VSrSbO₆ (space group P-1), P-1 ordering, 67% unlike pairs by PET-OMat-S (machine-learned potential) => cell volume per atom 14.5 A^3/atom
Pb₂BeMgP₄ (space group I-4) by DFT (r2SCAN) => cell volume per atom 23.5 A^3/atom
AlNiRu (space group P3m1) by DFT (PBEsol) => cell volume per atom 12.9 A^3/atom
Cd₂Zr (space group I4₁/amd), (001)-plane biaxial strain: -0.75% by DFT (r2SCAN) => cell volume per atom 21.2 A^3/atom
β-WB (space group Cmcm), -1.2% biaxial strain in the (001) plane by N12 => cell volume per atom 10.3 A^3/atom [lab value: unstrained WB (I41/amd): volume 10.27 Å³/atom (diffraction)]
Ge₅SiC₄ (space group Imm2), at p = 9 GPa by GFN1-xTB (tight binding) => cell volume per atom 13.6 A^3/atom
Ge₅SSe₃Te (space group R3m), R3m ordering, 7% unlike pairs by DFT (PBEsol) => cell volume per atom 22.2 A^3/atom
delafossite LaCuO2 (space group R-3m), +0.8% biaxial strain in the (10-10) plane by PET-OMat-S (machine-learned potential) => cell volume per atom 18.4 A^3/atom [lab value: unstrained LaCuO2 (R-3m): volume 18.10 Å³/atom (diffraction)]
Ru₆AgPt (space group P4/mmm) by DFT (PBEsol) => cell volume per atom 13.9 A^3/atom
B₅N₄P (space group Imm2) by DFT (r2SCAN) => cell volume per atom 7.0 A^3/atom
In₂Pt₃CuCe₄ (space group Amm2) by hybrid DFT (HSE06) => cell volume per atom 22.3 A^3/atom
BST 50/50 (space group Pmm2) by hybrid DFT (HSE06) => cell volume per atom 12.4 A^3/atom